## TiTaAl4 (Amm2)
r2SCAN results
volume per atom: 15.8 Å³/atom

## In2Sb (P63/mmc)
r2SCAN+SOC results
volume per atom: 27.2 Å³/atom

## Ti6O (P-31m), uniaxial [11-20] strain of -1%
HISS results
volume per atom: 14.8 Å³/atom
experiment: unstrained Ti6O (P-31m): volume = 15.43 Å³/atom (diffraction)

## Ba2CuAu (P63/mmc), uniaxial [1-100] strain of -1.5%
LDA results
remark: doubtful: this method may have relaxed the cell to another structure than the given one
volume per atom: 33.8 Å³/atom

## Na2LiTlI4 (Cmmm), (010) in-plane biaxial strain of +1%
r2SCAN results
volume per atom: 35.1 Å³/atom

## Sr2CoRuFe2Si4 (C222)
r2SCAN+rVV10 results
volume per atom: 16.9 Å³/atom

## Ca2SCl2 (P-3m1)
r2SCAN+D3(BJ) results
volume per atom: 25.4 Å³/atom

## BiSBr (P21/m), +0.8% biaxial strain in the (100) plane
r2SCAN+D4+SOC results
volume per atom: 30.6 Å³/atom
experiment: unstrained BiSBr (Pnma): volume = 26.00 Å³/atom (diffraction)

## Y6Ge3Se2S (C2/m), (001) in-plane biaxial strain of +1.5%
r2SCAN results
volume per atom: 25.1 Å³/atom

## CoNiSn4 (P4/mmm)
BEEF-vdW results
volume per atom: 20.7 Å³/atom

## nickel monoxide (R-3m), uniaxial [1-100] strain of -2%
rigid-ion Morse (force field) results
volume per atom: 9.1 Å³/atom
experiment: unstrained NiO (Fm-3m): volume = 9.11 Å³/atom (diffraction)

## NiAu2Zn3 (P4/mmm)
PBEsol results
volume per atom: 14.0 Å³/atom